C6H6N2O3 (P-1): calculated and measured properties

Volume
- experiment: 9.87 Å³/atom (150 K, diffraction)
- calculated, r2SCAN+rVV10: 9.33 Å³/atom